Simulation summary

When wurtzite CdS (space group P63mc, No. 186) (+1.5% (0001) biaxial strain, out-of-plane dimension fixed) is calculated with hybrid DFT (HSE06), the computed band gap is 2.1 eV. Experimentally, unstrained CdS (P63mc) has a band gap of 2.42 eV.
When Pb2ZrTiO6 (space group Fm-3m, No. 225) is calculated with DFT-PBEsol, the lattice constant a is 8.052 Å, the density is 8.263 g/cm³ and the mean distance to the nearest neighbour is 2.143 Å.
When TaNbC (space group P2/m) (+0.5% biaxial strain in the (001) plane) is calculated with DFT-PBEsol, the longest distance from C to its first shell of neighbours is 2.185 Å and the strain normal to the (001) plane is -0.358 %.
When ordered W0.5Mo0.5N (space group P3m1, No. 156) (-2% (0001) biaxial strain) is calculated with PET-OMat-S (machine-learned potential), the energy relative to the unstrained cell is 20.07 meV/atom and the mean in-plane stress, positive in tension is -16.19 GPa.
We ran PET-OMAD-S (machine-learned potential) on ordered Ge0.25Si0.75 (space group P-4m2, No. 115) and found that its bulk modulus is 82 GPa.
When SiSn (space group I-4m2) (at 1.5 GPa) is calculated with PET-OMat-S (machine-learned potential), the volume is 22 Å³/atom.
When NbSnS4 (space group C2/m, No. 12) (+2.4% (100) biaxial strain, out-of-plane dimension fixed) is calculated with PBE+D3(BJ), the density of states within about 0.2 eV of the Fermi level is 0.401 states/eV per atom, the energy relative to the unstrained cell is 10.24 meV/atom and the mean in-plane stress, positive in tension is 3.241 GPa.
We ran SevenNet-0 (machine-learned potential) on K2AuInI6 (space group P4/mmm) (at 4 GPa) and found that its volume is 37 Å³/atom.